Computed values

Within HSE, Bi substituting for Pb (4-fold site) in Pb7F12Br2 (P-6) (1 in 14) (remark: doubtful: the cell's symmetry or starting geometry may have kept it from a lower structure) is found to have a calculated width of the largest electronic gap close to EF of 3.036 eV and a calculated E_gap (HOMO-LUMO) of 0.000 eV.
Within DD-RSH-CAM, the neutral point defect Hᵢ in scandium fluoride (ScF₃) (R3̄c, No. 167) (cell size N_atoms = 32) is found to have a calculated width of the largest electronic gap close to EF of 9.422 eV, a calculated E_gap (HOMO-LUMO) of 9.422 eV, a total spin magnetic moment of the cell of 1 μB and a largest atomic spin magnetic moment of 0.389 μB.
Within evGW@r2SCAN, the point defect Mg_Ca in CaBaGe (Pnma, No. 62) (1 out of 8) is found to have a calculated width of the largest electronic gap close to EF of 0.563 eV and a calculated E_gap (HOMO-LUMO) of 0.563 eV.
Within ωB97X, the point defect Se_S in palladium sulfide (PdS) (P4₂/mmc, No. 131) (dopant: Se, 6.25%) is found to have a calculated width of the largest electronic gap close to EF of 5.237 eV and a calculated E_gap (HOMO-LUMO) of 5.237 eV. When undoped PdS (P42/m) is measured, the optical gap is 1.6 eV (at an unstated temperature).
The neutral point defect Vac_Ba in Mg₂BaP₂ (I4/mmm, No. 139) (cell size N_atoms = 45) was studied in HSE, where its calculated width of the largest electronic gap close to EF equals 1.180 eV.
Within OFR2, the point defect Ti_Si (4-fold site) in benitoite-type BaSi₄O₉ (1 out of 8) is found to have a calculated width of the largest electronic gap close to EF of 3.855 eV and a calculated E_gap (HOMO-LUMO) of 3.855 eV.
rhombohedral perovskite lanthanum gallate was studied in HSE, where its calculated width of the largest electronic gap close to EF equals 5.541 eV and its calculated E_gap (HOMO-LUMO) equals 5.541 eV. Experiment gives LaGaO3 (Pnma) a band gap of 4.4 eV.
Rb4In2S5 (P-1) was studied in r2SCAN0, where its calculated width of the largest electronic gap close to EF equals 4.138 eV and its calculated E_gap (HOMO-LUMO) equals 4.138 eV.
Within LC-ωPBE, the point defect Gd_Ti in titanium disulfide (TiS₂) (I4₁/amd, No. 141) (1 out of 8) (remark: doubtful) is found to have a calculated width of the largest electronic gap close to EF of 1.823 eV, a calculated E_gap (HOMO-LUMO) of 0.000 eV, a total spin magnetic moment of the cell of 7 μB and a largest atomic spin magnetic moment of 6.813 μB. Experimentally, undoped TiS2 (C6 (CdI2 type), P-3m1) has an optical gap of 0.7 eV (298 K, near-stoichiometric, slightly Ti-rich).
Within r2SCAN0, the neutral point defect Vac_Mg in ZrMg₂O₄ (Fd3̄m, No. 227) (cell size N_atoms = 28) is found to have a calculated width of the largest electronic gap close to EF of 4.130 eV, a calculated E_gap (HOMO-LUMO) of 1.827 eV, a total spin magnetic moment of the cell of 2 μB and a largest atomic spin magnetic moment of 0.482 μB.
Within vdW-DF-cx, Nb substituting for Hf (site 1 of 2) in HfSnS4 (P3m1) (1 in 6) (remark: doubtful: the moment doesn't fit the electron count, so bands are partly filled on this k-mesh) is found to have a calculated width of the largest electronic gap close to EF of 0.684 eV and a calculated E_gap (HOMO-LUMO) of 0.000 eV.
The neutral point defect Vac_Te (site 2 of 4) in ZnCd₄SeTe₄ (Cm, No. 8) (cell size N_atoms = 30) was studied in GGA-PBEsol, where its calculated width of the largest electronic gap close to EF equals 1.176 eV and its calculated E_gap (HOMO-LUMO) equals 1.176 eV.
trirutile-type magnesium tantalate was studied in r2SCAN+D3(BJ), where its calculated width of the largest electronic gap close to EF equals 3.421 eV and its calculated E_gap (HOMO-LUMO) equals 3.421 eV. In the lab, MgTa2O6 (P42/mnm) shows a band gap of 4.28 eV (absorption edge in optical transmission).
The point defect Hg_Ag in alpha-silver gallium oxide (dopant: Hg, 7.69%) was studied in GGA-PBEsol, where its calculated width of the largest electronic gap close to EF equals 0.543 eV and its calculated E_gap (HOMO-LUMO) equals 0.000 eV. Measurements on undoped AgGaO2 (R-3m) find an optical gap of 2.38 eV (optical onset).
Within r²SCAN, a nanosheet of Bi₂Sb₂STe₅ is found to have a calculated width of the largest electronic gap close to EF of 0.850 eV and a calculated E_gap (HOMO-LUMO) of 0.850 eV.
Within HSE, FeAsO4 (C2) is found to have a calculated width of the largest electronic gap close to EF of 4.458 eV, a calculated E_gap (HOMO-LUMO) of 4.458 eV and a largest atomic spin magnetic moment of 4.167 μB. Measurements on FeAsO4 (P21/c) find an ordered moment of 4.01 μB (for Fe, 4.2 K, time-of-flight neutron powder diffraction).
Within HSE, the neutral point defect Neᵢ in K₂HSBr (P2₁/m, No. 11) (cell size N_atoms = 40) is found to have a calculated width of the largest electronic gap close to EF of 4.588 eV and a calculated E_gap (HOMO-LUMO) of 4.588 eV.
Within DFT-LDA, the point defect Bi_Cd (site 1 of 3) in ZnCd₂Te₃ (C2, No. 5) (dopant: Bi, 25%) is found to have a calculated width of the largest electronic gap close to EF of 0.542 eV and a calculated E_gap (HOMO-LUMO) of 0.000 eV.
Within HSE, a neutral Se interstitial in K3AuSe2 (R-3c) (24-atom cell) is found to have a calculated width of the largest electronic gap close to EF of 2.897 eV and a calculated E_gap (HOMO-LUMO) of 2.897 eV.
Ge substituting for P (next to 2 Al and 2 Ga) in Ga4Al3P2As5 (P1) (1 in 4) was studied in HSE, where its calculated width of the largest electronic gap close to EF equals 1.712 eV and its calculated E_gap (HOMO-LUMO) equals 0.000 eV.
The neutral point defect Ga_Se (site 2 of 3) in Ga₂In₄Te₃Se₃ (P3m1, No. 156) (cell size N_atoms = 36) was studied in HSE06+D3(BJ) (remark: doubtful: a hybrid seldom loses a moment, so this one has probably kept a false state from its start), where its calculated width of the largest electronic gap close to EF equals 0.937 eV, its calculated E_gap (HOMO-LUMO) equals 0.000 eV, its total spin magnetic moment of the cell equals 0.000 μB and its largest atomic spin magnetic moment equals 0.000 μB.
Within HSE, the neutral point defect Vac_Cd in Zn₃CdTe₄ (P4̄m2, No. 115) (cell size N_atoms = 32) (remark: doubtful: the k-mesh, or the interpolation on it, may be too coarse) is found to have a calculated width of the largest electronic gap close to EF of 1.853 eV.
Ga substituting for Si (site 1 of 3) in ZrTi2Pt3Si3 (P3m1) (1 in 12) was studied in HSE, where its calculated width of the largest electronic gap close to EF equals 1.619 eV and its calculated E_gap (HOMO-LUMO) equals 0.000 eV.
Br substituting for O (site 1 of 4) in Ba2TiO4 (P21/c) (1 in 16) was studied in DFT-LDA, where its calculated width of the largest electronic gap close to EF equals 3.104 eV and its calculated E_gap (HOMO-LUMO) equals 0.401 eV.
Within HSE, vanadium on the Cd site in wurtzite-stannite CdCu₂SiS₄ (1 out of 4) is found to have a calculated width of the largest electronic gap close to EF of 2.079 eV, a calculated E_gap (HOMO-LUMO) of 2.079 eV, a total spin magnetic moment of the cell of 3 μB and a largest atomic spin magnetic moment of 2.554 μB. Experimentally, undoped CdCu2SiS4 (Pmn21) has an optical gap of 2.52 eV (at an unstated temperature, by diffuse reflectance spectroscopy).
The neutral point defect Vac_Cl in Rb₂GeClBr₃ (Immm, No. 71) (cell size N_atoms = 35) was studied in DD-r2SCANH (remark: doubtful: the k-mesh, or the interpolation on it, may be too coarse), where its calculated width of the largest electronic gap close to EF equals 1.740 eV, its calculated E_gap (HOMO-LUMO) equals 0.000 eV, its total spin magnetic moment of the cell equals 0.000 μB and its largest atomic spin magnetic moment equals 0.000 μB.
Within HSE, Co substituting for W in wolframite-type MgWO4 (P2/c) (25% Co) is found to have a calculated width of the largest electronic gap close to EF of 2.423 eV, a calculated E_gap (HOMO-LUMO) of 2.423 eV, a total spin magnetic moment of the cell of 3 μB and a largest atomic spin magnetic moment of 1.072 μB. Measurements on undoped MgWO4 (wolframite, P2/c) find a band gap of 4.06 eV (direct, optical absorption).
Cd substituting for Si in hexagonal diamond Si (P63/mmc) (1 in 48) was studied in HSE (remark: doubtful), where its calculated width of the largest electronic gap close to EF equals 0.375 eV and its total spin magnetic moment of the cell equals 2 μB. In experiments on undoped Si (4-layer polytype, P63/mmc), the band gap is 1.2 eV (optical transmission).
As substituting for S (next to 3 Sn) in ZrSn3S4Se4 (C2/m) (1 in 8) was studied in HSE, where its calculated width of the largest electronic gap close to EF equals 0.439 eV and its calculated E_gap (HOMO-LUMO) equals 0.000 eV.
A neutral P vacancy in NaGeP (R3m) (48-atom cell) was studied in GGA-PBEsol (remark: doubtful), where its calculated width of the largest electronic gap close to EF equals 0.317 eV.
Within HSE, FeZn₅Mg₂Se₄Te₄ (Cm, No. 8) (near pair) is found to have a calculated width of the largest electronic gap close to EF of 1.636 eV, a calculated E_gap (HOMO-LUMO) of 1.636 eV, a total spin magnetic moment of the cell of 8 μB and a largest atomic spin magnetic moment of 3.620 μB.
Within r²SCAN, SrHOBr (C2/m) is found to have a calculated width of the largest electronic gap close to EF of 5.042 eV and a calculated E_gap (HOMO-LUMO) of 5.042 eV.